Calculated properties

Formula & Space group & Method & Result & experiment \\
\hline
La2Ti2O7 & Cmc21 & HSE06 & calculated direct band gap 4.62 eV; bandgap calculated with spin–orbit coupling (SOC) 4.45 eV & La2Ti2O7 (P21): optical gap 4.0 eV; La2Ti2O7 (monoclinic perovskite, P21): band gap 3.8 eV \\
AgHfVO$_5$ & C2/c, no. 15 & HSE06 & calculated direct band gap 3.58 eV; bandgap calculated with spin–orbit coupling (SOC) 3.44 eV; calculated minimum direct band gap with spin-orbit coupling 3.53 eV & - \\
NH4MnAs3S6 & R3 & HSE06 & calculated direct band gap 2.93 eV & band gap 2.08 eV (optical absorption edge) \\
BaLa$_4$Si$_3$O$_{13}$ & P6$_3$, no. 173 & HSE06 & calculated direct band gap 6.46 eV; bandgap calculated with spin–orbit coupling (SOC) 6.43 eV & - \\
TaNbO$_4$ & P2/c, no. 13 & HSE06 & calculated direct band gap 0.49 eV; bandgap calculated with spin–orbit coupling (SOC) 0.14 eV; calculated minimum direct band gap with spin-orbit coupling 0.48 eV & - \\
KZnInF$_6$ & P$\bar{3}$1c, no. 163 & r2SCAN & calculated direct band gap 5.08 eV & - \\
Ra$_2$NF & R$\bar{3}$m, no. 166 & HSE06 & calculated direct band gap 1.75 eV; bandgap calculated with spin–orbit coupling (SOC) 1.61 eV; calculated minimum direct band gap with spin-orbit coupling 1.68 eV & - \\
Cs$_2$Rb$_2$HgP$_2$ & R$\bar{3}$m, no. 166 & HSE06 & calculated direct band gap 1.75 eV; bandgap calculated with spin–orbit coupling (SOC) 1.51 eV; calculated minimum direct band gap with spin-orbit coupling 1.72 eV & - \\
CsIr(PO4)2 & C2/m & HSE06 & calculated direct band gap 1.55 eV & - \\
Ba2PuN3 & Cmcm & HSE06 & calculated direct band gap 1.06 eV & - \\
Y$_2$CS & R$\bar{3}$m, no. 166 & HSE06 & calculated direct band gap 0.74 eV; bandgap calculated with spin–orbit coupling (SOC) 0.41 eV; calculated minimum direct band gap with spin-orbit coupling 0.73 eV & - \\
FrLaNb$_2$O$_7$ & P4/mmm, no. 123 & r2SCAN & calculated direct band gap 2.34 eV; bandgap calculated with spin–orbit coupling (SOC) 2.07 eV; calculated minimum direct band gap with spin-orbit coupling 2.30 eV & - \\